Sr2CoZnO2Se2 in P3m1 by PBE0 → net magnetization 0.38 μ_B/atom
F6 Mo1 Zn1 in No. 148 by AM05+U → net magnetization 0.25 μ_B/atom
Cr4Al11 in P-1 by rSCAN → net magnetization 0.33 μ_B/atom
K1 Te2 Ti1 in No. 160 by LDA → net magnetization 0.00 μ_B/atom
Fe1 Mn1 Se3 in No. 11 by HSE06 → net magnetization 1.07 μ_B/atom
Fe2 Ni3 Pd3 in No. 6, -0.75% (001) biaxial strain by AM05 → net magnetization 1.04 μ_B/atom
Bi1 Mn2 Na3 O6 in No. 5, +1.5% (001) biaxial strain by mBJ → net magnetization 0.00 μ_B/atom
HfVS4 in C2/m, on the lattice of HfSnS4 by LAK → net magnetization 0.17 μ_B/atom
Li1 Ni3 in No. 25 by HSEsol → net magnetization 0.47 μ_B/atom
Cr1 Pt5 in No. 6 by MS-PBEl → net magnetization 0.00 μ_B/atom
Ag4 Co1 Cu3 in No. 156, +1.5% (10-10) biaxial strain by LDA → net magnetization 0.21 μ_B/atom
CeAu2Sn2 in I4/mmm by HSE06 (remark: doubtful) → net magnetization 0.21 μ_B/atom
Co7 Fe2 Pt3 in No. 8, -2% (001) biaxial strain by r²SCAN → net magnetization 1.63 μ_B/atom
Ti2ZrMoSe8 in C2/m, -1.5% biaxial strain in the (100) plane by r2SCAN+rVV10 → net magnetization 0.18 μ_B/atom
Co1 Mn3 Sn4 in No. 123 by AM05 → net magnetization 1.22 μ_B/atom
C8H28F10N4O2Ti2 in P21/c, at 2.5 GPa by PBEsol+U (remark: not the ground state) → net magnetization 0.04 μ_B/atom
Fe1 Hf2 N1 in No. 160 by r²SCAN → net magnetization 0.32 μ_B/atom
Co1 Ta1 W6 in No. 123, lattice parameters set to TaW₆Mo values by r²SCAN → net magnetization 0.27 μ_B/atom
Ga1 Mn2 Ta1 in No. 123, +1.2% (001) biaxial strain by r²SCAN (remark: doubtful: it relaxed to a cell whose proportions differ from the given one's by over 8%) → net magnetization 1.01 μ_B/atom
Cu2 Si2 U1 in No. 129, +1% (100) biaxial strain by PBEsol → net magnetization 0.44 μ_B/atom [measured: unstrained Cu2 Si2 U1 (I4/mmm): saturation moment per atom = 0.35 μB (single crystal, 2 K, magnetisation)]
Mo2 S1 Te7 V2 in No. 156 by r2SCAN+D3(BJ) → net magnetization 0.17 μ_B/atom
dicobalt boride in No. 194 by HSE06 → net magnetization 0.93 μ_B/atom [measured: Co2B (I4/mcm): saturation moment per atom = 0.507 μB (printed per 3d atom)]
Ag1 Cu2 Mn1 Se4 in No. 39 by r²SCAN → net magnetization 0.29 μ_B/atom
Ir1 Si2 Ti1 Y2 in No. 115 by PBEsol → net magnetization 0.13 μ_B/atom